{"formula": "In2Ga2P3Sb", "sg": "R3m", "xc": "vdW-DF-C09", "mean atomic volume [Å3/atom]": 25.4}
{"formula": "monoclinic GaSbS2", "sg": "P2/c", "xc": "BEEF-vdW", "mean atomic volume [Å3/atom]": 22.6}
{"formula": "cubic Cs2KLaF6", "sg": "Fm-3m", "xc": "DFT-r2SCAN", "mean atomic volume [Å3/atom]": 22.8}
{"formula": "hexagonal Ga2C", "sg": "P6_3/mmc", "xc": "DFT-r2SCAN", "mean atomic volume [Å3/atom]": 13.7}
{"formula": "Ruddlesden-Popper barium orthostannate", "sg": "I4/mmm", "case": "+2% uniaxial strain along [110]", "xc": "MACE-MPA-0 (machine-learned potential)", "mean atomic volume [Å3/atom]": 17.2, "expt.": "unstrained Ba2SnO4 (I4/mmm): volume 16.17 Å³/atom (diffraction)"}
{"formula": "tetragonal Zn2SSe", "sg": "P-4m2", "case": "at 4.5 GPa", "xc": "DFT-r2SCAN", "mean atomic volume [Å3/atom]": 20.0}
{"formula": "rhombohedral cadmium sulfide", "sg": "R3m", "xc": "DFT (LDA)", "mean atomic volume [Å3/atom]": 24.4, "expt.": "CdS (F-43m): volume 24.81 Å³/atom (diffraction)"}
{"formula": "Ag2CaO4", "sg": "I41/a", "xc": "N12", "mean atomic volume [Å3/atom]": 12.6}
{"formula": "rhombohedral Nb3Ta2Mo2", "sg": "R-3m", "xc": "DFT-r2SCAN", "mean atomic volume [Å3/atom]": 17.2}
{"formula": "monoclinic Ti3NbCo4Ni2Al2", "sg": "Cm", "xc": "DFT-r2SCAN", "mean atomic volume [Å3/atom]": 12.8}
{"formula": "ε-Ti2N", "sg": "P42/mnm", "case": "-3% biaxial strain in the (110) plane", "xc": "MACE-MPA-0 (machine-learned potential)", "mean atomic volume [Å3/atom]": 11.8, "expt.": "unstrained Ti2N (P42/mnm): volume 12.37 Å³/atom (diffraction)"}
{"formula": "W2TaB2", "sg": "P4/mbm", "xc": "DFT (LDA)", "mean atomic volume [Å3/atom]": 11.6}